Calculated properties

Mg6ZnFe17O31N (P1) by HSE06 hybrid DFT → theoretical VBM–CBM gap 2.2 eV
orthorhombic K2BaTe2 (#36) by r2SCAN+rVV10 → net spin moment 0.0 μ_B/atom
triclinic Bi2NbO5 (#2) by r2SCAN+rVV10 → ρ 8.06 g/cc, signed distance to the hull of all other phases (positive above) 33 meV per atom, atomization energy per atom 5.28 eV atom⁻¹, density of states at the Fermi level 0.03 per eV per atom
triclinic Fe13Si2 (#2), (012) face by r2SCAN meta-GGA → surface energy γ 2.5 J/m2
NaMn3AlO8 (P21) by HSE06 hybrid DFT → theoretical VBM–CBM gap 3.3 eV
orthorhombic CsFeMoO5 (#19) by r2SCAN meta-GGA → V/N 22 Å3/atom
monoclinic Ca2La2O5 (#12) by r2SCAN meta-GGA → formation energy per atom -3.4 eV atom⁻¹
cubic Mn3Si (#221) by r2SCAN meta-GGA → theoretical VBM–CBM gap 0.0 eV; vs lab value: Mn3Si (Fm-3m): band gap = 0 eV (a metal, no gap)